{"compound": "ordered ZrS₁.₂₅Se₀.₇₅", "system": "nanosheet, under an in-plane biaxial strain of +1.6%", "method": "r²SCAN", "hole mass (harmonic mean over directions) [m_e]": 0.245}
{"compound": "InGaAlN₃", "space_group": "P3m1", "system": "+3.6% strain applied along the [0001] axis", "method": "PBEsol", "mean transverse strain [%]": -0.786}
{"compound": "FeHfO₃", "space_group": "R-3", "method": "PET-OMat-S (machine-learned potential)", "volume [Å³/atom]": 12.1}
{"compound": "fcc nickel", "system": "at 3 gigapascals", "method": "PBE", "net magnetic moment [μB/atom]": 0.61, "experiment": "Ni (fcc, Fm-3m) at ambient pressure: saturation moment per atom 0.6 μB"}
{"compound": "iron monoselenide", "space_group": "Cmme", "system": "uniaxial strain ∥ [010]: +3%, transverse dimensions constant", "method": "rev-vdW-DF2", "net magnetic moment [μB/atom]": 0.00}
{"compound": "AuScZr₂O₆", "space_group": "Pmm2", "method": "rSCAN", "theoretical band gap [eV]": 1.85}
{"compound": "ScNbS4", "space_group": "P2/m", "system": "+2.25% biaxial strain in the (100) plane, other dimensions held", "method": "PBE+D3(BJ)", "density of states within about 0.2 eV of the Fermi level [states/eV per atom]": 0.118, "energy relative to the unstrained cell [meV/atom]": 8.832, "mean in-plane stress, positive in tension [GPa]": 3.289}
{"compound": "Ag₂SnBr₆", "space_group": "Fm-3m", "method": "LDA", "remark": "without LO-TO splitting", "highest zone-center phonon frequency [cm-1]": 243}
{"compound": "Fe₃Co₅", "space_group": "Pmm2", "system": "(010) in-plane biaxial strain of +1.6%", "method": "PBEsol", "remark": "doubtful", "longest distance from Co to its first shell of neighbours [Å]": 2.493, "strain normal to the (010) plane [%]": -0.351}
{"compound": "CeNi₅", "space_group": "P6/mmm", "system": "P = 12 GPa, starting from the Cccm phase", "method": "PBEsol", "theoretical band gap [eV]": 0.00, "experiment": "CeNi5 (P6/mmm) at ambient pressure: band gap 0 eV (a metal, no gap)"}
{"compound": "IrPt₄Al₇", "space_group": "P2/m", "method": "PBEsol", "theoretical band gap [eV]": 0.00}
{"compound": "InGa₂AsSb₂", "space_group": "Cm", "method": "PBEsol", "shortest distance from Sb to its first shell of neighbours [Å]": 2.613, "longest distance from Sb to its first shell of neighbours [Å]": 2.811}
{"compound": "PdNi3Si4", "space_group": "Pm", "system": "+0.5% uniaxial strain along [100]", "method": "GFN1-xTB (tight binding)", "remark": "doubtful: it relaxed to a cell whose proportions differ from the given one's by over 8%", "energy relative to the unstrained cell [meV/atom]": 0.028, "uniaxial stress, positive in tension [GPa]": 0.446}
{"compound": "TaNb₂C₃", "space_group": "C2/m", "system": "ordered C2/m structure with 39% unlike-atom pairs", "method": "PBEsol", "volume [Å³/atom]": 11.0}
{"compound": "Ti2SeS", "space_group": "Imm2", "system": "-0.75% biaxial strain in the (100) plane", "method": "LDA", "mean Fermi velocity [10⁵ m/s]": 2.355, "energy relative to the unstrained cell [meV/atom]": 1.708, "mean in-plane stress, positive in tension [GPa]": -2.395}
{"compound": "MgHg₃SeTe₃", "space_group": "P4/mmm", "method": "PBEsol", "formation energy [eV/atom]": -0.26}
{"compound": "zirconium(IV) silicate", "space_group": "F-43m", "method": "PET-MAD-S 1.6+D3(BJ) (machine-learned potential)", "shear modulus (Hill average) [GPa]": 17.71, "Young's modulus (Hill average) [GPa]": 50.33, "elastic constant C11 [GPa]": 121.8, "elastic constant C12 [GPa]": 98.80, "elastic constant C44 [GPa]": 23.66, "experiment": "ZrSiO4 (zircon, I41/amd): shear modulus 98.5 GPa (293 K, resonant ultrasound spectroscopy), Young's modulus 207 GPa (ceramic, sintered, 5-15% porosity)"}
{"compound": "CaPbH₄", "space_group": "P-6m2", "method": "LDA", "volume [Å³/atom]": 10.9}
{"compound": "NaLi3H4", "space_group": "Pmmm", "system": "-0.75% biaxial strain in the (100) plane", "method": "PBE", "mean electron effective mass [m_e]": 0.38}
{"compound": "ordered Mg₀.₅Zn₀.₅O", "space_group": "P3m1", "system": "ordered P3m1 structure with 33% unlike-atom pairs", "method": "SCAN", "theoretical band gap [eV]": 1.97, "experiment": "Mg0.5Zn0.5O (alloy): band gap 4.5 eV (film, metastable solid solution)"}
{"compound": "ordered PtS₁.₅Se₀.₅", "space_group": "P3m1", "method": "MACE-MPA-0 (machine-learned potential)", "remark": "doubtful: it includes the strain energy of another functional's geometry", "formation energy [eV/atom]": -0.32}
{"compound": "NiPtO₄", "system": "nanosheet, under an in-plane biaxial strain of +2%", "method": "PET-MAD-S 1.6 (machine-learned potential)", "energy relative to the unstrained cell [meV/atom]": 9.009, "mean in-plane stress, positive in tension [N/m]": 2.782}
{"compound": "ordered Sn₀.₁₂₅Si₀.₈₇₅", "space_group": "Cm", "system": "using the SnGe₇ cell parameters", "method": "PBE", "theoretical band gap [eV]": 0.22}
{"compound": "ordered Sn₀.₂₅Si₀.₇₅", "space_group": "P3m1", "system": "using the GeSi₃ cell parameters", "method": "LDA", "density of states within about 0.2 eV of the Fermi level [states/eV per atom]": 0.118}